CrMn<sub>2</sub>Pd in No. 225 by PBEsol (remark: doubtful; without LO-TO splitting) => highest Γ-point phonon frequency 233 cm-1
NaInGeF<sub>6</sub> in No. 149, constrained to the NaInSnF<sub>6</sub> lattice by r2SCAN (remark: without LO-TO splitting) => highest Γ-point phonon frequency 587 cm-1
lutetium stannate in No. 12 by r²SCAN+D3(BJ)-ATM (remark: without LO-TO splitting) => highest Γ-point phonon frequency 912 cm-1
TaNiCu<sub>2</sub> in No. 123 by HSE06 (remark: without LO-TO splitting) => highest Γ-point phonon frequency 251 cm-1
TiV<sub>2</sub>MoO<sub>6</sub> in No. 146, (11-20)-plane biaxial strain: +1.2% by r2SCAN (remark: doubtful; without LO-TO splitting) => highest Γ-point phonon frequency 608 cm-1
Fr<sub>2</sub>NbSeCl<sub>5</sub> in No. 107, +1.5% [001] uniaxial strain by PBEsol (remark: without LO-TO splitting) => highest Γ-point phonon frequency 334 cm-1
Ru<sub>3</sub>Al<sub>2</sub>Si in No. 65 by SevenNet-l3i5 (machine-learned potential) (remark: without LO-TO splitting) => highest Γ-point phonon frequency 317 cm-1
nitrogen in No. 194, at a pressure of 0.5 GPa by r²SCAN+D3(BJ) (remark: without LO-TO splitting) => highest Γ-point phonon frequency 2417 cm-1; vs experiment: N2 (Pa-3) at ambient pressure: highest zone-centre phonon = 2328 cm⁻¹ (Raman)